Calculated properties

Task: estimate the HSE06+D3 result for tetragonal GaCd₂CuTe₄ in I4̄2m.
Answer: calculated band gap E_g 1.51 eV

Q: What does HSE give for rhombohedral Ir₃La₁₃O₂₄ in R3̄?
A: The calculated band gap E_g is 3.46 eV.

Task: estimate the r2SCAN+rVV10 result for Na3TaSe4 in I-43m.
Answer: calculated band gap E_g 1.91 eV

Q: What does HSE give for hexagonal NbKO₂ in P6₃/mmc?
A: The calculated band gap E_g is 2.10 eV.

Task: estimate the HSE result for orthorhombic SnSrSi₅N₈ in Pmn2₁.
Answer: calculated band gap E_g 3.34 eV

Q: What does GGA-PBEsol give for AcAl4 in I4/mmm?
A: The calculated band gap E_g is 0.00 eV.

Q: What does HSE give for thorite (thorium orthosilicate)?
A: The calculated band gap E_g is 6.92 eV.

Task: estimate the HSE result for Rb10K9In(N3)20 in P1.
Answer: calculated band gap E_g 4.60 eV

Task: estimate the DD-RSH-CAM with spin-orbit coupling result for orthorhombic Pt₃CdO₆ in Cmmm.
Answer: calculated band gap E_g 1.16 eV

Q: What does HSE give for tetragonal CuBiPbO₂Te in P4/nmm?
A: The calculated band gap E_g is 0.23 eV.

As measured, Ru2Si3 (orthorhombic, Pbcn) has a band gap of 1.04 eV (single crystal).
Q: What does r²SCAN give for orthorhombic ruthenium sesquisilicide in Pca2₁?
A: The calculated band gap E_g is 0.71 eV.

In the lab, AgInS2 (Pna21) shows a band gap of 2.01 eV (10 K, photoluminescence).
Task: estimate the HSE result for orthorhombic AIS in Pna2₁.
Answer: calculated band gap E_g 1.66 eV

Q: What does HSE give for triclinic CrSi₁₁O₂₅ in P1?
A: The calculated band gap E_g is 4.50 eV.

Q: What does HSE give for tetragonal GaZnCa₂AsO₃ in P4/nmm?
A: The calculated band gap E_g is 1.32 eV.

Q: What does GW (G0W0 from r2SCAN) give for monoclinic WAcO₄Cl in P2₁/c (start: r²SCAN)?
A: The calculated band gap E_g is 6.30 eV.

Q: What does DD-r2SCANH with spin-orbit coupling give for tetragonal GaMg₂LiK₄As₄ in I4̄2m?
A: The calculated band gap E_g is 2.27 eV.